CuGaTi2S6 (P4/mmm) / r²SCAN (remark: doubtful: it includes the strain energy of another functional's geometry) / ΔE_f -0.45 eV/atom
LaSbN2I2 (Pmm2) / rev-vdW-DF2 / theoretical VBM–CBM gap 0.00 eV
Ga4TeSeS2 (P3m1), -3.6% biaxial strain in the (0001) plane / PBE+D3(BJ) / average in-plane stress (σ_xx + σ_yy)/2 (tensile > 0) -4.662 GPa
Hf4S2Se3Te3 (P3m1) / r²SCAN+D3(BJ) / cell volume per atom 26.3 Å3/atom
In2CuSn (P21/m) / PET-MAD-S 1.6 (machine-learned potential) / minimum optical phonon frequency ω_min at the Γ point (imaginary modes negative) 36.05 1/cm
SnCSi2O8 (C2), at a pressure of 4 GPa / PBE / CBM effective mass 0.61 m_e
Ru5Rh (Pmm2), +4.5% axial strain along [100] at fixed cross-section / LDA / N(E) within ~0.4 eV of E_F 0.987 states/eV per atom
CrAsS4, ultrathin sheet, ε_biax = +1.5% in plane / r²SCAN (remark: not the ground state) / EA 5.56 eV
Co2IrSi6 (Immm) / MACE-MPA-0 (machine-learned potential) / ΔE_f -0.48 eV/atom
MnGa2Al (Fm-3m) / PET-OMat-S (machine-learned potential) (remark: not the ground state) / minimum optical phonon frequency ω_min at the Γ point (imaginary modes negative) -38.28 1/cm
Ca2PbSnO6 (P4/mmm) / PBEsol / N(E) within ~0.2 eV of E_F 0.015 states/eV per atom
wurtzite AlP (P63mc) / r²SCAN+D4 / theoretical VBM–CBM gap 2.29 eV; vs expt.: AlP (F-43m): band gap = 2.5 eV